Computed values

AlGa3As4 (space group Cm), (010) surface, 7.9 Å film by DFT (LDA) → γ_surf 0.73 J/m^2
WS2 (space group P6_3/mmc), two-dimensional crystal, 1 ML by PBE+D3(BJ) → EA 3.73 eV [expt.: WS2 (R3m): electron affinity 3.62 eV (film, 1 layer, inverse photoemission with UPS)]
ferroelectric LiTaO3 (space group R3c), (11-20) surface, 10.4 Å film by MACE-MPA-0+D3(BJ) (machine-learned potential) → γ_surf 1.54 J/m^2
Be5CdO6 (space group Cm) by HSE06+D3(BJ)-ATM → calculated largest energy gap near the Fermi level 4.183 eV, calculated ε(lowest unoccupied) − ε(highest occupied) 4.183 eV
ordered Cd0.25Zn0.75O (space group Pm) by revPBE+D3(BJ) → ΔHf -1.20 eV atom⁻¹
GeSiCSn (space group P3m1), neutral Sn self-interstitial, 36-atom simulation cell by DFT-PBE → D(E) averaged from about 0.4 eV below to about 0.4 eV above EF 0.159 states/eV per atom
Ta2NbC3 (space group Immm) by DFT-PBE → D(E) averaged from about 0.4 eV below to about 0.4 eV above EF 0.339 states/eV per atom
GaAl5N6 (space group R3) by HSE06@PBE → calculated largest energy gap near the Fermi level 5.146 eV, calculated ε(lowest unoccupied) − ε(highest occupied) 5.146 eV
In4Se3S (space group C2/m) by DFT (LDA) (remark: doubtful: it includes the strain energy of another functional's geometry) → ΔHf -0.50 eV atom⁻¹
BiSbTe3, two-dimensional crystal by HSEsol → calculated largest energy gap near the Fermi level 1.119 eV, calculated ε(lowest unoccupied) − ε(highest occupied) 1.119 eV
Zr3TiPd4Sn4 (space group P-43m) by MACE-MPA-0 (machine-learned potential) → isotropic shear modulus μ (Hill approximation) 44.59 GPa, polycrystalline Young's modulus (Hill) 118.1 GPa, frequency of the highest optical mode at Γ in the computed cell 201.0 cm-1, alloy formation enthalpy from the F-43m parent compounds TiPdSn and ZrPdSn 3.586 meV per atom, Voigt-Reuss-Hill Poisson ratio ν_VRH 0.324, longitudinal acoustic velocity (polycrystalline average) 4.640 km s⁻¹
monoclinic HfO2, (010) face, 10.4 Å thick film by DFT-PBE → γ_surf 2.46 J/m^2
ordered Ge0.375Si0.625 (space group Amm2), neutral Ge vacancy (next to 1 Ge and 3 Si), 32-atom simulation cell by DFT-PBEsol → calculated ε(lowest unoccupied) − ε(highest occupied) 0.000 eV
HfZrSn2Se8, two-dimensional crystal by DFT-PBE → nearest-neighbor distance averaged over all atoms 2.705 Å, height difference Δz between the highest and lowest atoms 3.187 Å, a 7.587 Å, lattice constant b 13.47 Å, mean nearest-neighbour (NN) distance of hafnium for a coordination number of 6 2.702 Å, mean nearest-neighbour (NN) distance of tin for a coordination number of 6 2.747 Å
LuRu2Si2 (space group I4/mmm), substitutional Ni impurity at the Si site, 1 of 10 replaced by optB88-vdW (remark: doubtful: it includes the strain energy of another functional's geometry) → substitution energy 2.13 eV
VNiP (space group F-43m) by DFT-PBE → D(E) averaged from about 0.2 eV below to about 0.2 eV above EF 0.816 states/eV per atom, mean carrier speed at the Fermi energy 1.706 10⁵ m/s, spin polarization ratio near the Fermi energy 64.25 %, largest on-site spin moment 1.663 Bohr magnetons
HgMg3S2Se2 (space group P3m1), As substituting for Se (next to 1 Hg and 3 Mg), 12.5% As by DFT-PBEsol (remark: doubtful: the moment doesn't fit the electron count, so bands are partly filled on this k-mesh) → total magnetic moment per cell 0.778 Bohr magnetons, largest on-site spin moment 0.213 Bohr magnetons
K2SbNbO6 (space group Pmm2), neutral O vacancy (site 5 of 5), 40-atom simulation cell by DFT-HSE06 → calculated largest energy gap near the Fermi level 0.762 eV, calculated ε(lowest unoccupied) − ε(highest occupied) 0.476 eV
ordered Ta0.25Nb0.75N (space group Cm), neutral Nb vacancy (site 2 of 3), 24-atom supercell, referenced to the pure elements by DFT-PBEsol → defect formation enthalpy ΔHf 3.58 eV
WMo2TaN4 (space group P-6m2), Mn substituting for Mo, 1 in 8 by DFT-PBEsol (remark: doubtful) → substitution energy 0.62 eV
WP (space group P-6m2), (11-20) face, 11.2 Å thick film by DFT-PBE → D(E) averaged from about 0.2 eV below to about 0.2 eV above EF 0.550 states/eV per atom
HfSnS4 (space group P2_1), (100) face, 12.4 Å thick film by DFT-PBEsol → γ_surf 0.53 J/m^2
Sn2SSe2Te (space group Pm), sheet, 2 layers by r2SCAN+D3(BJ) (remark: doubtful) → EA 5.63 eV
Sr2Ca4SnGeO2 (space group Cmmm) by SevenNet-0 (machine-learned potential) → average volume per atom 23.8 Å³ per atom
ordered Zr0.75Ti0.25O2 (space group I-42m) by DFT-PBEsol → static εr 42.6
Ag2GeS3 (space group Cmc21), (100) surface, 17.5 Å film by HSE06@PBE → calculated Eg (direct) 1.927 eV [expt.: bulk Ag2GeS3 (Cmc21): smallest direct gap 2.13 eV (powder, UV-vis diffuse reflectance)]
WSeTe, neutral W vacancy in a sheet, 36-atom simulation cell by DFT-r2SCAN (remark: doubtful) → work function 5.03 eV
GeSi2C2Sn (space group Cm) by DFT-r2SCAN → ΔHf 0.29 eV atom⁻¹
scheelite-type SrMoO4 (space group I41/a), neutral Sr vacancy, 24-atom cell, from the pure elements by LAK (remark: doubtful: it includes the strain energy of another functional's geometry) → defect formation enthalpy ΔHf 12.03 eV
Na2Au (space group I4/mcm) by DFT-PBE → D(E) averaged from about 0.2 eV below to about 0.2 eV above EF 0.308 states/eV per atom
FeB4 (space group Pnnm), (010) face, 10.5 Å thick film by DFT-PBEsol (remark: doubtful) → work function 5.83 eV
SnGe3SeSTe2 (space group Pm) by DFT-PBE → mean nearest-neighbour (NN) distance of selenium for a coordination number of 3 2.749 Å, mean nearest-neighbour (NN) distance of sulfur for a coordination number of 3 2.520 Å